Simulation summary

Crystal & Symmetry & Case & Functional & Remark & IP [eV] & measured \\
\hline
CaLa$_2$ZrO$_6$ & P2$_1$/c & (010) surface, 12.0-Å-thick slab & PBEsol & - & 5.36 & - \\
γ-CsPbI$_3$ & - & (010) surface, 9.5-Å-thick slab & HSE12 & - & 6.39 & CsPbI3 (orthorhombic perovskite, Pnma): ionisation energy 6.25 eV (film, UPS with fitted band onset) \\
NaSO$_4$ & P$\bar{1}$ & (001) surface, 11.5-Å-thick slab & HSE06 & - & 8.54 & - \\
Hf$_3$S$_4$Se$_2$ & - & vanadium on the Hf site in a sheet, substitution level 1/12 & r²SCAN & - & 6.31 & - \\
GeSc$_2$Te$_4$ & I$\bar{4}$m2 & (100) surface, 8.7-Å-thick slab & HSE06 & - & 5.02 & - \\
CsRbCd2P2 & P-3m1 & (11-20) surface, 11.0 Å film & PBEsol & - & 3.61 & - \\
WSSe & Pnnm & nanosheet, N = 2 layers & mTASK & - & 5.09 & - \\
Li$_2$ZnSi & P6$_3$/mmc & (0001) surface, 4.1-Å-thick slab & HISS & doubtful: this k-mesh is coarse for a metal & 2.19 & - \\